First-principles data

CaMg2Sb2 (P-3m1), (0001) surface, 7.5 Å film | GGA-PBEsol | electron affinity 2.6 eV
HfZrS2Se2 (C2/m) | HSE06@PBE (remark: doubtful: the step to a band edge, which was taken from another method's bands, may not hold here) | calculated band gap 1.0 eV
α-quartz SiO2 (#154) | PBE+D3 | calculated smallest direct gap 6.189 eV [expt.: SiO2 (P42/mnm): optical gap 8.75 eV (single crystal, 290 K, optical absorption threshold)]
Hf2WTiC4(010) surface (#12), 6.4 Å film | MACE-MPA-0 (machine-learned potential) | surface energy 2.9 J/m²
Mn2HgS3(100) surface (#44), 8.1 Å film | GGA-PBE | ionization potential 4.6 eV
ordered AlSe0.5S0.5 (#187), neutral point defect Al_Se, 32-atom cell, from the pure elements | r2SCAN+D3(BJ) (remark: doubtful: it includes the strain energy of another functional's geometry) | formation energy 4.7 eV
Li2TaSbO6(11-20) surface (#148), 10.4 Å film | GGA-PBE | ionization potential 7.1 eV
Ga4AlN3P2 (Cm) | GGA-PBEsol | density of states within about 0.4 eV of the Fermi level 0.059 states/eV per atom
Heusler NbRu2Al, point defect Zn_Al, 1 in 8 | GGA-PBEsol | density of states within about 0.4 eV of the Fermi level 0.271 states/eV per atom
HfRuTiN3(010) surface (#44), 4.1 Å film | rev-vdW-DF2 | density of states within about 0.2 eV of the Fermi level 0.721 states/eV per atom
BaSrCa2Nb4O12 (#107) | GGA-PBEsol | density of states within about 0.4 eV of the Fermi level 0.241 states/eV per atom
Al2O3 (#160) | HSE06@PBE | calculated band gap 6.1 eV [expt.: Al2O3 (α (sapphire), R-3c): band gap 8.8 eV]
ordered In0.5Ga0.5Sb(11-20) surface (#156), 4.5 Å film | PET-OMAD-S (machine-learned potential) | surface energy 0.4 J/m²
Li5Al4(10-10) surface (#164), 11.5 Å film | GGA-PBEsol | mean distance to the nearest neighbour 2.686 Å | distance between the film's outermost nuclei 10.39 Å | shortest distance between two atoms 2.549 Å
fluorite-type Al2Cu (#225) | GGA-PBEsol | lattice constant a 5.731 Å
Ga5P2As2Sb (#8), neutral point defect V_Ga (next to 4 P), 30-atom cell | GGA-PBEsol | mean outward shift of the defect site's first shell of neighbours -0.123 Å | largest shift of a host atom 0.318 Å